WC gives BC8 tin a V/N of 32 Å3/atom. In experiments on Sn (I41/amd), the volume is 27.05 Å³/atom (diffraction). revPBE predicts that rock-salt CaSe (Fm-3m) has a V/N of 27 Å3/atom. SevenNet-0 (machine-learned potential) predicts that TiNbFe4 (F-43m) has a V/N of 13 Å3/atom. MACE-MPA-0 (machine-learned potential) predicts that cubic lanthanum gallate (at 4 GPa) has a V/N of 12 Å3/atom. As measured, LaGaO3 (Pnma) at ambient pressure has a volume of 11.78 Å³/atom (diffraction). DFT-PBE gives Pb2SnHfO6 (P4mm) a V/N of 14 Å3/atom. DFT-PBE predicts that fluorite zirconia (at 4 GPa) has a V/N of 11 Å3/atom. In experiments on ZrO2 (Fm-3m) at ambient pressure, the volume is 11.34 Å³/atom (diffraction). DFT-PBEsol gives In2Ga3TlSb6 (Pmm2) a V/N of 32 Å3/atom. DFT-PBE gives Fe5Pd3Pt2 (R-3m) a V/N of 14 Å3/atom. DFT-r2SCAN predicts that fluorite-type CoSi2 (Fm-3m) has a V/N of 13 Å3/atom. Experimentally, it has a volume of 12.87 Å³/atom (diffraction). DFT-PBE gives NiCoB2 (Pmn21) a V/N of 8 Å3/atom. rigid-ion Morse (force field) predicts that Mg2ZnO3 (P-3m1) (-1.2% biaxial strain in the (0001) plane) has a V/N of 9 Å3/atom. DFT-PBEsol gives HfSnGe2O8 (Cmm2) (-1.2% biaxial strain in the (010) plane) a V/N of 11 Å3/atom. DFT-PBE predicts that Bi2RuFeO6 (R3) (-0.8% uniaxial strain along [0001]) has a V/N of 13 Å3/atom. PET-OMAD-S+D3(BJ) (machine-learned potential) gives GaAl2B3N6 (Amm2) (at 3 GPa) a V/N of 10 Å3/atom. optB86b-vdW gives PtNiSn2 (P-3m1) a V/N of 19 Å3/atom. EAM (force field) predicts that TiCu (R-3m) (remark: doubtful: it relaxed to a cell whose proportions differ from the given one's by over 8%) has a V/N of 15 Å3/atom. Experimentally, TiCu (P4/mmm) has a volume of 14.08 Å³/atom (diffraction). PET-MAD-S 1.6 (machine-learned potential) gives LaRu3Si2 (P6/mmm) (+4.5% biaxial strain in the (0001) plane) a V/N of 17 Å3/atom. When unstrained LaRu3Si2 (P63/m) is measured, the volume is 16.55 Å³/atom (diffraction). DFT-PBEsol predicts that HfZrGe2O8 (I-4) (-1.5% biaxial strain in the (001) plane) has a V/N of 10 Å3/atom. DFT (LDA) predicts that GeAs2STe3 (Imm2) has a V/N of 26 Å3/atom. PET-OMat-S (machine-learned potential) predicts that rock salt scandium nitride (Fm-3m) (-1.2% uniaxial strain along [110]) has a V/N of 11 Å3/atom. Experimentally, unstrained ScN (Fm-3m) has a volume of 10.94 Å³/atom (diffraction). DFT-PBE predicts that SiGe (R3m) has a V/N of 22 Å3/atom. DFT-r2SCAN predicts that calcio-olivine (dicalcium silicate) has a V/N of 14 Å3/atom. In the lab, it shows a volume of 13.72 Å³/atom (diffraction). DFT-PBEsol predicts that MnFe (P4/mmm) (+1.6% uniaxial strain along [001]) (remark: doubtful) has a V/N of 10 Å3/atom. MACE-MPA-0 (machine-learned potential) predicts that HfNbTiO6 (P3m1) has a V/N of 10 Å3/atom.